Computed values

perovskite YGaO3; r2SCAN+D3(BJ); V/N 11 Å3/atom
CuTeSe in P213; DFT-r2SCAN; V/N 22 Å3/atom
H8N2ClF in F-43m; vdW-DF3-opt2; V/N 8 Å3/atom
K4Pt2TeSe3 in Cm; PET-OMAD-S (machine-learned potential); V/N 28 Å3/atom
NbTa4Mo in P-1; PET-OMat-S (machine-learned potential); V/N 18 Å3/atom
Ca2IrRhSi2 in P21/m; MACE-MPA-0 (machine-learned potential); V/N 20 Å3/atom
ordered Sc2Ni3Sn0.5Ge1.5 in Pm; DFT-r2SCAN; V/N 15 Å3/atom
Au4Cu in I4/mmm; r2SCAN+D4; V/N 16 Å3/atom
ordered Hf0.5Ti0.5MoN2 in C2/m; DFT-PBEsol; V/N 10 Å3/atom
HgInPS in Cm; DFT-r2SCAN; V/N 26 Å3/atom
ordered Sr0.5Ca0.5Si2 in P-3m1; DFT-PBEsol; V/N 22 Å3/atom
Pb2HgSnSe4 in P2/m; PET-MAD-S 1.6 (machine-learned potential); V/N 28 Å3/atom
Ti4Cu3 in P6/mmm; r2SCAN+SOC; V/N 14 Å3/atom
InMnF3 in Ama2; DFT-r2SCAN (remark: not the ground state); V/N 18 Å3/atom
SrCu3Ge2 in C2/m; DFT-r2SCAN; V/N 18 Å3/atom
VB in P21/m; MACE-MPA-0 (machine-learned potential); V/N 9 Å3/atom [lab value: VB (Cmcm): volume 9.43 Å³/atom (diffraction)]
TiNbGe in I4/mmm; PET-OMAD-S (machine-learned potential); V/N 17 Å3/atom
Ti2GeO6 in C222; revTPSS; V/N 19 Å3/atom
ordered Rb0.5K0.5Cl in Fm-3m; PET-OMAD-S+D3(BJ) (machine-learned potential); V/N 26 Å3/atom
silver indium sulfide (AgInS2) in Pna21; MACE-MPA-0 (machine-learned potential); V/N 25 Å3/atom [lab value: volume 24.22 Å³/atom (diffraction)]
KReF6 in R-3m; SevenNet-0 (machine-learned potential); V/N 16 Å3/atom
ordered NiCoSi0.75Ge0.25 in Pm; DFT-HSE06; V/N 11 Å3/atom
ordered CaAgTeI0.25Cl0.75 in Cm; r2SCAN+D3(BJ); V/N 28 Å3/atom
Mo2Ni in I4/mcm; EAM (force field); V/N 14 Å3/atom
Fe4Co in Fmmm; DFT-r2SCAN; V/N 12 Å3/atom
Sc3P2 in Pnma; DFT-r2SCAN; V/N 19 Å3/atom
SrGe2P2 in R-3m; BEEF-vdW; V/N 23 Å3/atom
Ca3Hg2As2P2 in Cm; DFT-r2SCAN; V/N 23 Å3/atom
ZrTiPd6 in P63/mmc; DFT-r2SCAN; V/N 15 Å3/atom
L12 TiCo3 in Pm-3m; MACE-MPA-0 (machine-learned potential); V/N 12 Å3/atom [lab value: volume 11.80 Å³/atom (diffraction)]
Ni6Co4CuAl in Imm2; DFT-PBEsol; V/N 11 Å3/atom
Ti5VPb2O in Cm; DFT-PBEsol; V/N 16 Å3/atom